- RbSb (P212121): the RPA on formation and cohesion (on r2SCAN's orbitals) formation energy by the RPA -0.53 eV per atom; vs lab value: formation enthalpy -100 kJ/mol (298.15 K, National Bureau of Standards selected value)
- CsCl-type ScPt: the RPA on formation and cohesion (on r2SCAN's orbitals) formation energy by the RPA -1.26 eV per atom, cohesive energy by the RPA 6.02 eV per atom; vs lab value: formation enthalpy -209.6 kJ/mol
- cubic SrCl2: the RPA on formation and cohesion (on r2SCAN's orbitals) formation energy by the RPA -2.85 eV per atom, cohesive energy by the RPA 4.14 eV per atom; vs lab value: formation enthalpy -833.85 kJ/mol (298.15 K), cohesive energy 4.23 eV per atom (heats of formation)
- SiB2CS2 (R3m): the RPA on formation and cohesion (on r2SCAN's orbitals) formation energy by the RPA -0.43 eV per atom, cohesive energy by the RPA 5.14 eV per atom
- Be2SiC2 (P-4m2): the RPA on formation and cohesion (on r2SCAN's orbitals) formation energy by the RPA -0.11 eV per atom, cohesive energy by the RPA 5.13 eV per atom
- rock salt BaO (Fm-3m, No. 225): the RPA on formation and cohesion (on r2SCAN's orbitals) formation energy by the RPA -2.81 eV per atom, cohesive energy by the RPA 4.93 eV per atom; vs lab value: formation enthalpy -558.2 kJ/mol (298 K), cohesive energy 5.23 eV per atom (298 K)
- MgB3N3Se (P-3, No. 147): the RPA on formation and cohesion (on r2SCAN's orbitals) formation energy by the RPA -1.32 eV per atom, cohesive energy by the RPA 5.68 eV per atom
- TaRu (P2/m, No. 10): the RPA on formation and cohesion (on r2SCAN's orbitals) formation energy by the RPA -0.38 eV per atom, cohesive energy by the RPA 7.70 eV per atom
- MgSiF6 (R-3, No. 148): the RPA on formation and cohesion (on r2SCAN's orbitals) formation energy by the RPA -3.57 eV per atom, cohesive energy by the RPA 4.84 eV per atom
- gamma-CuI (F-43m): the RPA on formation and cohesion (on r2SCAN's orbitals) formation energy by the RPA -0.31 eV per atom, cohesive energy by the RPA 2.53 eV per atom; vs lab value: formation enthalpy -67.8 kJ/mol (marshite, 298 K), cohesive energy 2.66 eV per atom (heats of formation)
- NiAs-type IrSn (P63/mmc): the RPA on formation and cohesion (on r2SCAN's orbitals) (remark: from white Sn) formation energy by the RPA -0.32 eV per atom
- AlSi2C2N (Cmc21): the RPA on formation and cohesion (on r2SCAN's orbitals) formation energy by the RPA -0.73 eV per atom, cohesive energy by the RPA 5.92 eV per atom